Simulation summary

## Ag2H6N2IBr (Pm, No. 6)
r²SCAN results
lattice constant a: 4.406 angstrom
b: 6.039 angstrom
lattice constant c: 6.965 angstrom
ρ: 4.124 g/cc
average distance from each atom to its closest neighbor: 1.483 angstrom
conventional unit cell angle β: 97.22 degrees

## KHg2AlS4 (I222), at 1 GPa
RS-DDH results
calculated min. direct gap: 3.162 eV

## Sc6Al2BO (Fm-3m, No. 225)
GGA-PBEsol results
atomic volume: 17.8 A^3/atom

## NbZrTi2N4 (Pmm2, No. 25)
r²SCAN results
electron-phonon coupling parameter: 0.558
conduction-electron mean free path at room temperature: 3.869 nm

## Hg4Cu4As3P (I4mm, No. 107)
r²SCAN results
frequency of the lowest Γ-point optical mode (negative values denote imaginary frequencies): -37.67 1/cm

## Sc2SeSCl2 (Pmm2)
r²SCAN+rVV10 results
atomic volume: 23.8 A^3/atom

## Sr4GeS5 (I4), at 2 GPa
HSE12s results
atomic volume: 25.4 A^3/atom

## BaPt2Al2 (I4/mmm)
HSE12 results
mean density of states in a window of roughly ±0.2 eV centred on EF: 0.356 states/eV per atom

## CuAsS (Pmn2_1, No. 31)
GGA-PBEsol results
atomic volume: 16.7 A^3/atom
measured: CuAsS (Pnma): volume 19.35 Å³/atom (298 K, diffraction)

## In2Al2Sb3As (R3m)
MACE-MPA-0 (machine-learned potential) results
VRH shear modulus G: 20.91 GPa
isotropic Young's modulus in the Voigt–Reuss–Hill (VRH) scheme: 54.55 GPa
C11: 79.25 GPa
C12: 31.96 GPa
C13: 27.30 GPa
C33: 86.15 GPa

## Cs2HgPbCl6 (Fm-3m, No. 225)
PBEsol+D3(BJ) results
average electron effective mass: 0.29 mₑ

## Sr2Sb2O5 (C2/m, No. 12)
r²SCAN results
atomic volume: 18.0 A^3/atom

## AgCuSn (Cc)
SG4 results
remark: doubtful: it includes the strain energy of another functional's geometry
E_form: 0.03 eV/atom

## Nb5Mo3 (P4/mmm, No. 123), (100)-plane biaxial strain: +2%
r²SCAN+D3(BJ)-ATM results
mean density of states in a window of roughly ±0.2 eV centred on EF: 0.812 states/eV per atom
elastic strain energy: 17.15 meV atom⁻¹
⟨σ∥⟩ (tension positive): 7.522 GPa

## YTa2Ge2 (I4/mmm, No. 139)
GGA-PBEsol results
frequency of the lowest Γ-point optical mode (negative values denote imaginary frequencies): 129.8 1/cm
e-ph resistivity at room temperature (I ∥ ab): 9.669 μΩ·cm
c-axis electron-phonon resistivity at room temperature: 25.75 μΩ·cm
electron-phonon coupling parameter: 0.195
conduction-electron mean free path at room temperature: 15.73 nm

## K2LiAs (R3m, No. 160)
HSEsol results
remark: doubtful
hole eff. mass (directional harmonic avg.): 0.444 mₑ

## delta-AuSn (P6_3/mmc, No. 194), +1% strain along [11-20], no Poisson relaxation
r²SCAN results
intrinsic resistivity at 300 K: 12.3 μΩ·cm
measured: unstrained AuSn (P63/mmc): resistivity 11.1 μΩ cm (298 K)

## Ta2Ru (P-3m1)
MS-B86bl results
mean density of states in a window of roughly ±0.2 eV centred on EF: 0.380 states/eV per atom

## HfRu2Cd (P4/mmm, No. 123)
mBEEF results
calculated bandgap: 0.00 eV

## W2S5O (C2/m, No. 12)
r²SCAN results
E_form: -0.51 eV/atom

## Cd4SSe2Te (P-4m2, No. 115)
LDA results
bulk elastic modulus: 57 GPa

## YRuZn2 (I4/mmm, No. 139)
PET-OMAD-S (machine-learned potential) results
VRH shear modulus G: 36.14 GPa
isotropic Young's modulus in the Voigt–Reuss–Hill (VRH) scheme: 98.44 GPa
C11: 144.8 GPa
C12: 114.0 GPa
C13: 95.81 GPa
C33: 170.1 GPa

## InRuAs (P-62m, No. 189)
LDA results
E_form: 0.19 eV/atom

## In5PSb4 (R3m, No. 160)
MS-PBEl results
mean density of states in a window of roughly ±0.2 eV centred on EF: 0.041 states/eV per atom

## WNi2Au (P4/mmm, No. 123)
r²SCAN results
in-plane ρλ product: 7.907 10⁻¹⁶ Ω m²
ρ × λ parallel to the c axis: 10.45 10⁻¹⁶ Ω m²

## Hg3HfTi2N6 (C2/m, No. 12)
mBEEF results
atomic volume: 13.7 A^3/atom

## Mg2ZnCd3Se3Te3 (Cm, No. 8)
rSCAN results
remark: doubtful: it includes the strain energy of another functional's geometry
E_form: -0.83 eV/atom

## HfZrS4 (P2/m, No. 10)
HSE06+D3(BJ) results
calculated bandgap: 1.38 eV

## TlSbF6 (R-3m, No. 166)
MS0 results
atomic volume: 17.0 A^3/atom

## MgZn4SeTe4 (R3m, No. 160)
r²SCAN results
E_form: -0.69 eV/atom

## Li2CrOCl5 (Cm)
GGA-PBEsol results
VRH shear modulus G: 6.51 GPa
isotropic Young's modulus in the Voigt–Reuss–Hill (VRH) scheme: 17.43 GPa
max. atomic spin moment ms: 0.792 μB
νH: 0.338
longitudinal acoustic velocity (polycrystalline average): 3.482 km s⁻¹
transverse sound velocity vt of the polycrystalline aggregate: 1.724 km s⁻¹

## Al3AsSb2 (I-4m2, No. 119), [001] axis strained uniaxially by -1.5%
r²SCAN results
lattice constant a: 4.277 angstrom
lattice constant c: 17.75 angstrom
ρ: 4.084 g/cc
average distance from each atom to its closest neighbor: 2.580 angstrom
shortest center-to-vertex distance in the Sb coordination polyhedron: 2.645 angstrom
longest Sb–neighbour distance in the first coordination sphere: 2.646 angstrom